Computed values

Compound & Space group & System & Method & Result & observed \\
\hline
Co$_{2}$Al$_{5}$ & P6$_{3}$/mmc, hexagonal & - & vdW-DF3-opt2 & volume 13.6 Å³/atom & volume = 13.67 Å³/atom (diffraction) \\
A15 triniobium tin & - & - & revPBE+D3 & longitudinal speed of sound 5.13 km/s; transverse speed of sound 2.21 km/s; Debye temperature 284 K & Debye temperature = 228 K (0 K, calorimetric, sintered at 1700 C) \\
VCo$_{3}$ & P6$_{3}$/mmc, hexagonal & - & optB88-vdW & formation energy -0.20 eV/atom & - \\
Tl$_{4}$Nb$_{2}$S$_{11}$ & P$\bar{1}$, triclinic & after r2SCAN+rVV10 structural relaxation & LAK & theoretical band gap 1.47 eV & - \\
inverse Heusler Fe$_{2}$CoGa & - & - & vdW-DF3-opt2 & volume 11.4 Å³/atom & Fe2CoGa (Fm-3m): volume = 11.99 Å³/atom (diffraction) \\
spinel manganese ferrite & - & based on the r²SCAN + U crystal structure & G0W0@HSE06 & theoretical least direct gap 2.36 eV & - \\
Ba2B6O9(OH)4 & P21 & - & DFT (LDA) & volume 9.3 Å³/atom & volume = 9.86 Å³/atom (296 K, diffraction) \\
Cs2SO4 & Pnma & - & BLYP & lattice constant a 8.592 Å; lattice constant b 6.456 Å; lattice constant c 11.435 Å & a = 6.26 Å (oP28, on the paper's own axes) \\